Simulation summary

Q: What does GGA-PBEsol give for CoPd3 (R-3m) (at 10 GPa)?
A: The atomic volume is 13.1 Å3/atom.

Experiment gives RhGa (Pm-3m) a volume of 13.55 Å³/atom (diffraction).
Task: estimate the GAM result for B2 RhGa (Pm-3m).
Answer: atomic volume 14.0 Å3/atom

Task: estimate the r²SCAN result for Cd4Se3Te (Cm) (-1.2% biaxial strain in the (100) plane).
Answer: atomic volume 30.0 Å3/atom

Task: estimate the PET-MAD-S 1.6 (machine-learned potential) result for Sr2Zn3Ga4Pb (P-4m2).
Answer: atomic volume 21.9 Å3/atom

Task: estimate the LAK result for MgHg5SeTe5 (P3m1) (-0.75% uniaxial strain along [1-100]).
Answer: atomic volume 36.0 Å3/atom

Experimentally, unstrained CsIO3 (R3m) has a volume of 20.37 Å³/atom (296 K, diffraction).
Q: What does BLYP give for CsIO3 (R3m) (-1.6% biaxial strain in the (0001) plane)?
A: The atomic volume is 22.7 Å3/atom.

Q: What does HSE06 give for KAlBiH (P3m1)?
A: The atomic volume is 26.7 Å3/atom.

Task: estimate the LDA result for N (P6_3/mmc) (at 1.5 GPa).
Answer: atomic volume 15.2 Å3/atom

Task: estimate the r²SCAN result for BaIn (P-1).
Answer: atomic volume 38.5 Å3/atom

Task: estimate the r²SCAN result for NbVRh6 (P-6m2).
Answer: atomic volume 14.0 Å3/atom

Task: estimate the GGA-PBEsol result for BaTiRuO6 (P-31m) (at 4.5 GPa).
Answer: atomic volume 13.5 Å3/atom

Task: estimate the MACE-MPA-0 (machine-learned potential) result for Zr4Ir4Si3Ge (Pm) (uniaxial strain ε = -3% along [100]).
Answer: atomic volume 16.3 Å3/atom

Q: What does GGA-PBEsol give for Nb2CoIrNi8 (P-4m2)?
A: The atomic volume is 11.7 Å3/atom.

Q: What does vdW-DF3-opt1 give for Li3MgRh4Zn4 (Cm)?
A: The atomic volume is 13.3 Å3/atom.

Q: What does LDA give for CrRh2Ni9 (P4/mmm) (remark: doubtful)?
A: The atomic volume is 10.7 Å3/atom.

Q: What does GGA-PBEsol give for Mo4IrRhCu2 (P4/mmm)?
A: The atomic volume is 13.9 Å3/atom.

Q: What does GGA-PBEsol give for MgHg2ZnTe4 (R3m) (R3m ordered phase, 20% dissimilar pairs)?
A: The atomic volume is 32.6 Å3/atom.

Task: estimate the GGA-PBEsol result for ZrNbVN3 (Imm2).
Answer: atomic volume 10.3 Å3/atom

Q: What does rev-vdW-DF2 give for ZrNiSb (Cmcm)?
A: The atomic volume is 20.6 Å3/atom.

Q: What does r²SCAN give for W4Ir2PtAg (Pmm2) ((001) in-plane biaxial strain of -0.5%)?
A: The atomic volume is 15.2 Å3/atom.

Task: estimate the rev-vdW-DF2 result for V2Se3SH2 (Pm).
Answer: atomic volume 14.6 Å3/atom

Q: What does MACE-MPA-0 (machine-learned potential) give for Gd2Co2B3C (P1) (at 1.5 GPa)?
A: The atomic volume is 13.0 Å3/atom.

Task: estimate the EAM (force field) result for Co9AgCu2 (P-1) (P-1 ordered phase, 67% dissimilar pairs).
Answer: atomic volume 11.8 Å3/atom

Task: estimate the r²SCAN result for WInO4 (P-3m1).
Answer: atomic volume 18.3 Å3/atom

Measurements on unstrained SrV10O15 (Cmce) find a volume of 10.29 Å³/atom (diffraction).
Q: What does r²SCAN give for SrV10O15 (Cmce) (uniaxial strain ε = +2% along [010])?
A: The atomic volume is 10.5 Å3/atom.

Task: estimate the GGA-PBEsol result for CaCdNb4O12 (C2/m).
Answer: atomic volume 12.8 Å3/atom

Task: estimate the WC result for Sr2Zn4GeSi3 (P-4m2) ((001) in-plane biaxial strain of -1%).
Answer: atomic volume 18.9 Å3/atom

Q: What does r²SCAN give for Al5As4Sb (Imm2) (+2.4% biaxial strain in the (001) plane)?
A: The atomic volume is 24.7 Å3/atom.

Q: What does r2SCAN+D3(BJ) give for C6H12N2S4 (P-1) (at 1 GPa)?
A: The atomic volume is 9.9 Å3/atom.

Task: estimate the PET-OMat-S (machine-learned potential) result for MnFe3 (Pmma) (uniaxial strain ε = +3% along [100]).
Answer: atomic volume 11.4 Å3/atom

Q: What does GGA-PBEsol give for Bi2AlS4Cl (C2/m) (at 1.5 GPa) (remark: doubtful: it relaxed to a cell whose proportions differ from the given one's by over 8%)?
A: The atomic volume is 20.8 Å3/atom.

Task: estimate the r2SCAN+D3(BJ) result for SnAu2H8 (P-1) (-0.8% uniaxial strain along [100]).
Answer: atomic volume 11.1 Å3/atom